- NbBiSr₂O₆ (P4/mmm), at 10 GPa: DFT (PBE) change in volume -7.112 %
- AlGaN₂ (P3m1): DFT (PBEsol) volume 10.9 Å³ per atom
- molybdenum monoarsenide (P6₃/mmc): MACE-MPA-0 (machine-learned potential) volume 16.0 Å³ per atom
- AlLuLa₂O₆ (R3̄): SevenNet-0+D3(BJ) (machine-learned potential) volume 12.7 Å³ per atom
- PtCoSi₂ (P2₁), (001) biaxial strain, ε = -2%: MACE-MPA-0 (machine-learned potential) energy relative to the unstrained cell 2.318 meV/atom, mean in-plane stress, positive in tension -1.419 GPa
- ditantalum pentoxide (Cmmm): RPBE theoretical smallest direct gap 2.876 eV [experiment: Ta2O5 (Amm2): band gap 4.0 eV (powder, diffuse reflectance)]
- Cu₂NiCo (P3m1), (0001) biaxial strain, ε = -3%: PET-OMat-S (machine-learned potential) energy relative to the unstrained cell 25.08 meV/atom, mean in-plane stress, positive in tension -12.77 GPa
- Mo₃Ta (P4/mmm), using the WMo₃ cell parameters: DFT (PBEsol) density of states within about 0.2 eV of the Fermi level 0.481 states/eV per atom, Drude plasma energy (mean over directions) 8.047 eV, Drude plasma energy (in the basal plane) 8.041 eV, resistivity times mean free path, ρλ (mean over directions) 6.949 10⁻¹⁶ Ω m², resistivity times mean free path, ρλ (in the basal plane) 6.942 10⁻¹⁶ Ω m², resistivity times mean free path, ρλ (along c) 6.961 10⁻¹⁶ Ω m²
- gallium monotelluride, two-dimensional structure: r2SCAN meta-GGA theoretical band gap 1.82 eV
- ZnAl2Se4, sheet, on the lattice of ZnAl2S4: HSE06@PBE electron affinity 3.19 eV
- ZnMgO₂ (I4̄2d): rigid-ion Morse (force field) volume 12.4 Å³ per atom
- ZrHfS₄ (Pmmn): DFT (PBE) density 5.338 g/cm³, mean distance to the nearest neighbour 2.541 Å, lattice constant a 4.393 Å, lattice constant b 4.397 Å, lattice constant c 12.82 Å, mean distance from the S site to its 2 nearest neighbours 2.541 Å
- cadmium dichloride (R3̄m), (0001) biaxial strain, ε = +2%: PBE+D3(BJ) volume 25.7 Å³ per atom [experiment: unstrained CdCl2 (R-3m): volume 24.94 Å³/atom (diffraction)]
- Sr₂BrI₃ (P3m1): PBE+D3(BJ) density 4.150 g/cm³, mean distance to the nearest neighbour 3.206 Å, lattice constant a 4.696 Å, lattice constant c 13.32 Å, mean distance from the Sr site to its 6 nearest neighbours 3.224 Å
- berlinite-type gallium(III) phosphate: DFT-LDA (remark: doubtful) hole mass (harmonic mean over directions) 6.792 m_e
- Li2NbAsO6 (R3), +1.5% uniaxial strain along [0001]: DFT (PBEsol) energy relative to the unstrained cell 0.569 meV/atom, uniaxial stress, positive in tension 1.680 GPa